Simulation summary

DFT-HSE06 gives kesterite CZGeS [#82] (uniaxial strain ε = -2% along [110]) a computed smallest direct gap of 1.990 eV and a median energy of the optical transitions of 6.388 eV. In experiments on unstrained Cu2ZnGeS4 (I-4), the band gap is 2.25 eV (single crystal, spectroscopic ellipsometry at room temperature).
CAM-B3LYP gives C20H13Br2N [P-1] a computed smallest direct gap of 6.502 eV.
DD-RSH-CAM predicts that Ga2BaB2O7 [#155] has a computed smallest direct gap of 8.321 eV.
DFT-HSE06 gives BaSrTl2I6 [R3] a computed smallest direct gap of 4.381 eV, a hole mass (harmonic mean over directions) of 0.946 m_e and a median energy of the optical transitions of 6.662 eV.
GW (G0W0@r2SCAN) predicts that S8O (cyclooctasulfur oxide) [#29] (at p = 6 GPa) has a computed smallest direct gap of 3.102 eV.
TASK predicts that BeCaP2Te3Se3 [#1] has a computed smallest direct gap of 1.671 eV.
DFT-PBEsol gives TiSiC2 [#186] (uniaxial [11-20] strain of +1.5%, laterally clamped) a computed smallest direct gap of 1.186 eV.
evGW0@r2SCAN predicts that AlGa4In3As8 [#6] ((010) plane strained biaxially by -1%) has a computed smallest direct gap of 0.879 eV.